Computed values

Compound & Symmetry & lab value & Functional & Result \\
\hline
Al2ZnGeO6 & P-3m1 & - & SevenNet-l3i5+D3(BJ) (machine-learned potential) & bulk modulus K 91 GPa \\
RhGa & P213 & RhGa (Pm-3m): volume 13.55 Å³/atom (diffraction) & optPBE-vdW & V/N 14.6 Å^3/atom \\